Calculated properties

stishovite (SiO<sub>2</sub>) (#136), neutral O self-interstitial (O<sub>i</sub>), 24-atom cell
functional: HSE06@PBE
calculated widest DOS gap near the Fermi level E<sub>F</sub>: 7.198 eV
calculated ε(lowest unoccupied) − ε(highest occupied): 7.198 eV
lab value: undoped SiO2 (P42/mnm): optical gap = 8.75 eV (single crystal, 290 K, optical absorption threshold)

Mg2LaTaO6 (R-3)
functional: GGA-PBEsol
remark: doubtful
direction-averaged hole mass m<sub>h</sub> (harmonic mean): 1.676 mₑ

trigonal ordered Cd<sub>0.25</sub>Zn<sub>0.75</sub>O (#156), (11-20) surface plane, 8.4 Å film
functional: DFT-LDA
VBM depth below vacuum: 6.26 eV

monoclinic Mg<sub>2</sub>SnGeN<sub>4</sub> (#7)
functional: GGA-PBE
direction-averaged hole mass m<sub>h</sub> (harmonic mean): 0.514 mₑ

2H-AlP, (11-20) surface plane, 7.8 Å film
functional: DFT-LDA
remark: doubtful: it includes the strain energy of another functional's geometry
surface energy σ: 1.00 J m⁻²

SnGe3Si2N8 (Pm), In substituting for Si (site 1 of 2), 1 in 4
functional: GGA-PBEsol
unit-cell edge length a: 8.031 Å
b lattice parameter: 3.125 Å
lattice parameter c: 8.245 Å
⟨d<sub>NN</sub>⟩ (dopant site, 4-fold coordination): 2.071 Å
ΔV<sub>atom</sub>/V<sub>atom</sub>: 5.066 %

IrSeTe (R3), neutral Se vacancy (site 2 of 2), 24-atom cell, from the pure elements
functional: GGA-PBE
formation energy: 1.51 eV

LiBC (P63/mmc), neutral B-on-C antisite, 54-atom cell
functional: GGA-PBE
mean outward NN displacement Δr around the defect: 0.070 Å
maximum atomic displacement in the host lattice: 0.070 Å

hexagonal Pb<sub>3</sub>Si<sub>3</sub>N<sub>8</sub> (#174)
functional: GGA-PBE
calculated energy gap: 0.00 eV

InGaAl₂N₄ (Pm), V_{N}⁰ (next to 3 Al and 1 Ga), 32-atom supercell
functional: r²SCAN
mean outward NN displacement Δr around the defect: 0.072 Å
maximum atomic displacement in the host lattice: 0.135 Å

ilmenite-type LiNbO<sub>3</sub>, neutral H interstitial defect (H<sub>i</sub>), 40-atom cell
functional: GGA-PBEsol
calculated widest DOS gap near the Fermi level E<sub>F</sub>: 3.118 eV
calculated ε(lowest unoccupied) − ε(highest occupied): 0.377 eV
lab value: undoped LiNbO3 (trigonal, R3c): band gap = 4.0 eV

orthorhombic TiTaAl<sub>4</sub> (#38), substitutional Sn impurity at the Al site (SnAl) (site 4 of 4), 1 in 24
functional: GGA-PBEsol
unit-cell edge length a: 3.978 Å
b lattice parameter: 3.917 Å
lattice parameter c: 12.21 Å
⟨d<sub>NN</sub>⟩ (dopant site, 12-fold coordination): 2.889 Å
ΔV<sub>atom</sub>/V<sub>atom</sub>: 1.174 %

monoclinic SnPbAl<sub>4</sub>O<sub>8</sub> (#6)
functional: r²SCAN
formation energy from the elements: -2.70 eV per atom

orthorhombic NaCdSb (#62), (010) surface plane, 7.1 Å film
functional: MACE-MPA-0 (machine-learned potential)
surface energy σ: 0.39 J m⁻²

bcc Li, substitutional Hf atom (HfLi), 1 in 54
functional: GGA-PBE
unit-cell edge length a: 3.420 Å
⟨d<sub>NN</sub>⟩ (dopant site, 8-fold coordination): 3.031 Å
ΔV<sub>atom</sub>/V<sub>atom</sub>: -1.053 %

cubic Li<sub>4</sub>Zn<sub>4</sub>AsP<sub>3</sub> (#215)
functional: r²SCAN
remark: doubtful: it includes the strain energy of another functional's geometry
formation energy from the elements: -0.64 eV per atom

tetragonal Al<sub>2</sub>GaAs<sub>3</sub> (#119), (100) surface plane, 4.0 Å film
functional: GGA-PBEsol
electron affinity: 3.79 eV

L12 Au<sub>3</sub>Ni (#221), (111) surface plane, 11.5 Å film
functional: GGA-PBE
remark: doubtful
N(E) within ~0.2 eV of E<sub>F</sub>: 0.695 states/eV per atom

orthorhombic Ti<sub>2</sub>N<sub>2</sub>ClBr (#25), free-standing 2D crystal, 3 layers
functional: PBE+D3(BJ)
remark: doubtful: the gap is so narrow that the bands may be crossed or inverted
calculated E<sub>g</sub> (direct): 0.030 eV

NbFeSb (F-43m), neutral Cu interstitial, 24-atom cell
functional: RPBE+U
remark: doubtful: the moment doesn't fit the electron count, so bands are partly filled on this k-mesh
total magnetization of the cell: 5.444 Bohr magnetons
largest on-site spin moment: 1.905 Bohr magnetons

Hf2TiCN2 (Imm2), neutral N-on-C antisite, 30-atom cell, from the pure elements
functional: GGA-PBE
formation energy: -1.38 eV

InSb, thin film exposing the (110) face, about 12 Å thick
functional: HSE06@PBE
electron affinity: 3.90 eV

tetragonal Hf<sub>2</sub>Pd (#139), (100) surface plane, 6.5 Å film
functional: r2SCAN+D3(BJ)
remark: doubtful: it includes the strain energy of another functional's geometry
surface energy σ: 2.44 J m⁻²

orthorhombic ZrPtSi (#62), (001) surface plane, 7.5 Å film
functional: GGA-PBEsol
mean nearest-neighbor separation: 2.549 Å
extent of the slab's atomic coordinates along the surface normal: 6.146 Å
shortest interatomic contact: 2.427 Å